DFT results

KHS (P21/m) was studied in r2SCAN meta-GGA, where its calculated minimum direct band gap equals 3.910 eV.

In the lab, Ga0.4Al0.6N (alloy, P63mc) shows a band gap of 5.0 eV (film, 10 K, band-edge photoluminescence peak). ordered Ga₀.₄Al₀.₆N (No. 160) ((0001) biaxial strain, ε∥ = -3.6%, ε⊥ = 0) was studied in r2SCAN meta-GGA, where its calculated minimum direct band gap equals 3.720 eV.

In experiments on unstrained MoSe2 (P63/mmc), the smallest direct gap is 1.47 eV (single crystal, optical absorption). 3R-MoSe2 (R3m) (+0.75% uniaxial strain along [11-20]) was studied in HSE06+D3(BJ), where its calculated minimum direct band gap equals 1.880 eV.

In2C3N6 (C2/m) (+3% uniaxial strain along [100]) was studied in AM05, where its calculated minimum direct band gap equals 1.477 eV.

Measurements on unstrained CsMgCl3 (P63/mmc) find a band gap of 8.5 eV. CsMgCl₃ (caesium magnesium chloride) (No. 221) (with the lattice vectors of CsCdCl₃) was studied in evGW0@r²SCAN, where its calculated minimum direct band gap equals 7.287 eV.

Within DD-r²SCANH, CaTlSbBr₂Cl₄ (No. 5) (under uniaxial strain of +3% in the [001] direction, other dimensions fixed) is found to have a calculated minimum direct band gap of 4.993 eV.

Within HSE06 hybrid DFT, ordered Mg₀.₅Hg₀.₅S (No. 166) is found to have a calculated minimum direct band gap of 3.091 eV and a harmonic average of the effective mass of holes over crystal directions of 0.938 m0.

Within DD-PBE0, β-anhydrous oxalic acid is found to have a calculated minimum direct band gap of 7.679 eV.

When Sc2Se3 (Fddd) is measured, the band gap is 2.13 eV. Within HSE06 hybrid DFT, Sc₂Se₃ (scandium sesquiselenide) (No. 71) is found to have a calculated minimum direct band gap of 2.212 eV.

Hg₃SbI₃ (No. 6) was studied in HSE06 hybrid DFT, where its calculated minimum direct band gap equals 0.860 eV.

double perovskite NaLa₂TaO₆ (under uniaxial strain of +3% in the [100] direction, other dimensions fixed) was studied in HISS, where its calculated minimum direct band gap equals 6.655 eV.

Within HSE06 hybrid DFT, LaInO₃ (lanthanum indium oxide) (No. 194) (+1.2% biaxial strain parallel to (0001)) is found to have a calculated minimum direct band gap of 3.961 eV, a strain energy of 2.322 meV per atom and an avg. in-plane stress (+ = tension) of 2.192 GPa.

Within DFT-LDA, Al4AsSb3 (P3m1) is found to have a calculated minimum direct band gap of 0.380 eV.

SrCa₅O₆ (No. 12) (-1% biaxial strain parallel to (001)) was studied in HISS, where its calculated minimum direct band gap equals 6.328 eV.

BaMg₅P₄ (No. 164) (+1.5% [11̄00] uniaxial strain) was studied in HSE06 hybrid DFT, where its calculated minimum direct band gap equals 2.198 eV.

ordered In₀.₈Al₀.₂As (No. 119) was studied in HSE06 hybrid DFT, where its calculated minimum direct band gap equals 0.805 eV.

Within sX-LDA, RbLaSnBr₆ (No. 149) (+2% biaxial strain parallel to (112̄0)) is found to have a calculated minimum direct band gap of 3.973 eV.

Within MVS, InAl3Sb4 (I-42m) (-1% biaxial strain in the (100) plane) is found to have a calculated minimum direct band gap of 1.810 eV.

ordered Hf₀.₆Zr₀.₄S₁.₂Se₀.₈ (No. 156) was studied in DFT-LDA (remark: doubtful: the gap is so narrow that the bands may be crossed or inverted), where its calculated minimum direct band gap equals 0.614 eV.

Within HSE06 hybrid DFT, Pb₆CdTe₇ (No. 139) is found to have a calculated minimum direct band gap of 1.239 eV.

Within HSE06 hybrid DFT, zinc aluminate spinel (-2.25% [111] uniaxial strain) is found to have a calculated minimum direct band gap of 5.931 eV.

ordered InTe₀.₂₅Se₀.₅S₀.₂₅ (No. 8) (-3% biaxial strain parallel to (100)) was studied in vdW-DF3-opt1, where its calculated minimum direct band gap equals 0.799 eV.

RbCdP (No. 129) was studied in DFT (PBEsol), where its calculated minimum direct band gap equals 0.537 eV.

BiSbTe₅ (No. 8) was studied in r²SCAN+D3(BJ), where its calculated minimum direct band gap equals 0.558 eV.